First-principles data

Task: estimate the HSE06 result for a freestanding sheet of WMoO6 (strained -3% along both in-plane axes) (remark: doubtful).
Answer: E_vac − E_VBM 8.89 eV

Q: What does MACE-MPA-0 (machine-learned potential) give for Al3Ga2N5 in R-3m?
A: The volume per atom is 8.9 Å³/atom.

Q: What does PBE give for W3Mo in P2/m (-0.8% isotropic strain within the (100) plane)?
A: The density of states N(E) averaged over approximately EF ± 0.2 eV is 0.493 states/eV per atom, the average Fermi velocity is 7.298 10⁵ m/s, the strain-induced change in total energy is 3.319 meV per atom and the mean biaxial stress (tension positive) is -4.189 GPa.

Q: What does PBEsol give for HgZn2O3 in Cm?
A: The enthalpy of formation is -1.02 eV atom⁻¹.

Q: What does PBEsol give for AuCuSn2 in P-3m1?
A: The density of states N(E) averaged over approximately EF ± 0.2 eV is 0.321 states/eV per atom, the average Fermi velocity is 11.32 10⁵ m/s, the G_Hill is 31.94 GPa, the E_VRH is 85.95 GPa, the second-order elastic constant C11 is 122.5 GPa and the second-order elastic constant C12 is 82.52 GPa.

Q: What does r2SCAN give for MnFe2Ni9 in P4/mmm?
A: The total magnetic moment per atom is 1.36 μB/atom.

Q: What does PBE+U give for a sheet of CoCl2 (+2% uniaxial strain in its plane, at right angles to a shortest lattice vector, other dimensions held)?
A: The total magnetic moment per atom is 1.00 μB/atom.

Task: estimate the PBE result for MnNi3 in P4/mmm (uniaxial strain ∥ [001]: -0.8%).
Answer: volume per atom 11.2 Å³/atom
In experiments on unstrained MnNi3 (Pm-3m), the volume is 11.60 Å³/atom (diffraction).

Task: estimate the PET-OMAD-S (machine-learned potential) result for VNbC2 in P4/mmm (constrained to the ZrNbC2 lattice).
Answer: G_Hill 105.6 GPa, E_VRH 256.6 GPa, second-order elastic constant C11 305.0 GPa, second-order elastic constant C12 52.49 GPa, second-order elastic constant C13 90.57 GPa and second-order elastic constant C33 274.1 GPa

Task: estimate the PBEsol result for Pb4C3Ge in Amm2 (uniaxial strain ∥ [001]: -2%).
Answer: density of states N(E) averaged over approximately EF ± 0.2 eV 0.198 states/eV per atom, strain-induced change in total energy 1.865 meV per atom and axial stress under uniaxial loading (tensile positive) -1.306 GPa

Q: What does PBEsol give for hexagonal molybdenum phosphide (+2.4% isotropic strain within the (0001) plane)?
A: The volume per atom is 14.6 Å³/atom.
In the lab, unstrained MoP (P-6m2) shows a volume of 14.35 Å³/atom (diffraction).

Task: estimate the r2SCAN result for Ru2Ge in P63/mmc (at 4.5 gigapascals).
Answer: volume per atom 13.8 Å³/atom